Computed values

Calculations on Al_Ni (q = 0) in TiNiAl4 (#38) (36-atom cell) with LDA yield a density of states within about 0.4 eV of the Fermi level of 0.430 states/eV per atom.

With LDA, we obtain for the (110) surface of Ti2ZrCN2 (I4mm) (8.7 Å film) a density of states within about 0.2 eV of the Fermi level of 0.270 states/eV per atom.

With HSEsol, we obtain for a 2D slab of diantimony trisulfide (#166) (2 layers) a theoretical band gap of 0.8 eV. As measured, bulk Sb2S3 (Pnma) has a band gap of 1.78 eV (298 K, direct).

With LDA, we obtain for TiNbRu4Al2 (#166) (remark: doubtful) a density of states within about 0.4 eV of the Fermi level of 0.454 states/eV per atom.

Calculations on a (1 0 0)-oriented surface of titanium(IV) oxide-II (#60) (9.2 Å film) with LDA yield an ionization potential of 8.0 eV. Experimentally, TiO2 (phase not stated) has an ionisation energy of 7.3 eV.

With PBE0@PBE, we obtain for Al_Ga (site 3 of 3) in ordered In0.25Ga0.75N (#156) (1 in 12) a theoretical widest gap near the Fermi level of 2.451 eV and a theoretical gap between filled and empty levels of 2.451 eV. When In0.25Ga0.75N (alloy, wurtzite, P63mc) is measured, the band gap is 2.71 eV (film, spectroscopic ellipsometry).

With PBE, we obtain for Va_Zr (q = 0) (next to 2 C and 4 N) in Zr2CN (#47) (under +3% of biaxial strain in the (100) plane ({110} on the underlying cubic axes), 32-atom cell) a density of states within about 0.4 eV of the Fermi level of 0.207 states/eV per atom.

Calculations on Ba6SiGeO10 (I-42m) with LDA (remark: doubtful) yield a hole mass (harmonic mean over directions) of 1.148 m_e.

With PET-OMat-S (machine-learned potential), we obtain for AuCuIn2 (#164) a volume of 21 Å³/atom.

Calculations on N_O (4-fold site) in fergusonite yttrium orthoniobate (3.12% N) with r²SCAN yield a net spin moment of the cell of 1 μB and a largest spin moment on one atom of 0.577 μB.

Calculations on Mn2Fe3 (#71) with MEAM (force field) yield a bulk modulus of 149 GPa. In the lab, Mn2Fe3 (alloy, Fm-3m) shows a bulk modulus of 123 GPa (293 K, ultrasonic pulse-echo overlap).

Calculations on a 2D slab of HfZrSnSe6 (#8) (1 layer) with PBE+D3(BJ) yield an electron affinity of 5.3 eV.